First-principles data

r2SCAN predicts that tetragonal LaNaOSe in P4/nmm, No. 129 has a unit-cell parameter a of 4.185 Å, a unit cell dimension c of 9.716 Å, a density ρ of 5.012 g cm⁻³ and an average nearest-neighbor distance ⟨d$_{NN}$⟩ of 2.616 Å.

Measurements on AgTlSe (Pnma) find a = 7.476, b = 4.638, c = 8.69 Å (on the paper's own axes). Measurements on unstrained AgTlSe (TiNiSi type, Pnma) find a density of 8.93 g/cm³ (X-ray diffraction). HSE06 gives orthorhombic AgTlSe in Pnma, No. 62 (-0.8% (010) biaxial strain) a unit-cell parameter a of 8.394 Å, a cell length b of 4.703 Å, a unit cell dimension c of 7.563 Å, a density ρ of 8.703 g cm⁻³, an average nearest-neighbor distance ⟨d$_{NN}$⟩ of 2.861 Å and a distance from silver to the closest atom in its first coordination shell of 2.675 Å.

In experiments on CdSe (F-43m), a = 6.077 Å (zinc blende) and the density is 5.66 g/cm³ (zinc blende). r2SCAN gives zinc-blende cadmium selenide a unit-cell parameter a of 6.143 Å, a density ρ of 5.484 g cm⁻³, an average nearest-neighbor distance ⟨d$_{NN}$⟩ of 2.660 Å and an average nearest-neighbor distance around Se (CN = 4) of 2.660 Å.

HSE06 predicts that trigonal SiGe in P3m1, No. 156 (pressure: 6 GPa) has a unit-cell parameter a of 3.839 Å, a unit cell dimension c of 15.74 Å, a density ρ of 4.161 g cm⁻³, an average nearest-neighbor distance ⟨d$_{NN}$⟩ of 2.353 Å, a distance from germanium to the closest atom in its first coordination shell of 2.352 Å and a d$_{max}$ from Ge to its first coordination shell of 2.368 Å.